Computed values

formula & space group & system & theory & remark & result & experimental value \\
\hline
C$_{22}$H$_{24}$S$_2$ & P$\bar{1}$ & under 2 GPa pressure & HSE06+D3 & - & computed band gap 3.30 eV & - \\
Se3 Si1 & P2$_1$/m & - & rev-vdW-DF2 & - & density of states within about 0.2 eV of the Fermi level 0.258 states/eV per atom & - \\
Co1 Cr1 Cs1 O4 & Pmmn & - & DFT-r2SCAN & - & largest spin moment on one atom 2.380 μB & - \\
Au3 Ni4 & I4/mmm & in the ferromagnetic phase & DFT (LDA) & doubtful: it includes the strain energy of another functional's geometry & formation energy 0.11 eV per atom & - \\
Ag3 Al1 S4 & Fmm2 & - & PBEsol+D3 & - & density of states within about 0.4 eV of the Fermi level 0.615 states/eV per atom & - \\
C1 Hf2 N4 Ti3 & I4mm & -1% biaxial strain parallel to (110) & DFT-PBEsol & - & volume 10.2 Å³ per atom & - \\
CO2 & P42/mnm & - & DFT (LDA) & - & lowest optical phonon at the zone centre (negative if imaginary) 114.2 cm⁻¹ & - \\
infinite-layer NdNiO$_2$ & - & - & DFT-r2SCAN & - & magnetic moment 1.00 μB per atom & - \\
Mn1 Ru1 Si4 & P4/mmm & - & WC & - & density of states within about 0.2 eV of the Fermi level 0.455 states/eV per atom & - \\
LaNiO6Br & P312 & - & DFT-r2SCAN & not the ground state; doubtful: two programs disagree under PBEsol & formation energy -1.14 eV per atom & - \\
Na2YLaO4 & P2/m & - & DFT-PBEsol & - & electron effective mass 0.45 electron masses & - \\
Cu2 La3 & I4/mmm & - & SevenNet-l3i5 (machine-learned potential) & doubtful: it relaxed to a cell whose proportions differ from the given one's by over 8% & lowest optical phonon at the zone centre (negative if imaginary) 36.21 cm⁻¹ & - \\
Gd2 Mo1 O6 & I$\bar{4}$2m & - & mBEEF & doubtful & electron effective mass 3.08 electron masses & - \\
Fe1 Ir3 Ta4 & I4/mmm & - & DFT-PBEsol & - & bulk modulus 284 GPa & - \\
ordered La$_2$Y$_2$Sn$_{0.5}$Ge$_{1.5}$S & Amm2 & - & WC & doubtful: it includes the strain energy of another functional's geometry & formation energy -1.03 eV per atom & - \\
ordered Y$_2$Co$_2$In$_{0.5}$Ga$_{0.5}$ & C2 & in the ferromagnetic phase & DFT (LDA) & - & magnetic moment 0.00 μB per atom & - \\
Cd3 Mg4 Mn1 S4 Te4 & Cm & +1.5% strain applied along the [010] axis & DFT-HSE06 & - & magnetic moment 0.31 μB per atom & - \\
YPt5As & P4/mmm & - & OFR2 & - & density of states within about 0.2 eV of the Fermi level 0.281 states/eV per atom & - \\
Au2 Ni2 O6 Te1 & C2/m & - & HSE12s & not the ground state & magnetic moment 0.36 μB per atom & - \\
Nb3Mn5Co3Zn & P3m1 & -1.5% uniaxial strain along [0001] & PBEsol+DMFT & - & largest lasting moment of a d shell in the paramagnet 0.766 μB; largest instantaneous moment of a d shell 2.158 μB; mass enhancement of the quasiparticles 1.550 & - \\
Ca3 O4 Zn1 & Amm2 & - & DFT-r2SCAN & - & median energy of the optical transitions 8.266 eV & - \\
In1 Ni2 Pd1 Sb1 & P3m1 & +3% biaxial strain parallel to (0001) & DFT-HSE06 & - & computed band gap 0.00 eV & - \\
n = 3 Ruddlesden–Popper Sr$_4$Ti$_3$O$_{10}$ & - & +1.5% shear deformation between [110] and [001] & rigid-ion Morse (force field) & - & energy relative to the unstrained cell 0.653 meV/atom; shear stress 1.087 GPa & - \\
Br6 Cs2 Fe1 Na1 & Fm$\bar{3}$m & - & mBEEF & not the ground state & formation energy -1.54 eV per atom & - \\
Al4 C1 O4 & Cmc2$_1$ & +2.25% shear deformation between [010] and [100] & DFT-PBEsol & - & median energy of the optical transitions 8.780 eV; energy relative to the unstrained cell 1.161 meV/atom; shear stress 1.367 GPa & - \\
Hg1 Sb1 Te2 & Amm2 & - & r2SCAN+rVV10 & doubtful: it includes the strain energy of another functional's geometry & formation energy -0.03 eV per atom & - \\
H4MnAs3NS6 & R3 & - & DFT-HSE06 & - & lattice constant a 9.281 Å; lattice constant c 11.36 Å; density 2.882 g/cm³; mean distance to the nearest neighbour 1.843 Å; shortest distance from As to its first shell of neighbours 2.177 Å; longest distance from As to its first shell of neighbours 2.320 Å & a = 9.187, c = 10.854 Å (93 K, diffraction) \\
C$_{10}$H$_{14}$O$_4$Pt & P$\bar{1}$ & -0.5% biaxial strain parallel to (001) & rVV10 & doubtful & electron effective mass 2.68 electron masses & - \\
VMnCoPt & Pmmm & - & SevenNet-0 (machine-learned potential) & doubtful: it relaxed to a cell whose proportions differ from the given one's by over 8%; without LO-TO splitting & highest zone-center phonon 218 cm⁻¹ & - \\
Ge1 Ni3 Pd3 Si5 & P4mm & -2.4% strain applied along the [110] axis & MGGAC & - & computed band gap 0.00 eV & - \\
C$_{18}$H$_4$F$_4$N$_4$S$_4$ & P$\bar{1}$ & under 3 GPa pressure & HSE06+D3 & - & lattice constant a 4.124 Å; lattice constant b 6.252 Å; lattice constant c 14.67 Å; density 2.186 g/cm³; mean distance to the nearest neighbour 1.315 Å; shortest distance from H to its first shell of neighbours 1.076 Å & C18H4F4N4S4 (P-1): a = 3.855, b = 6.64, c = 16.61 Å (single crystal, single-crystal X-ray diffraction, on the paper's own axes) \\
CoGeOS & P4/nmm & - & PBEsol+SOC & - & computed band gap 0.00 eV & - \\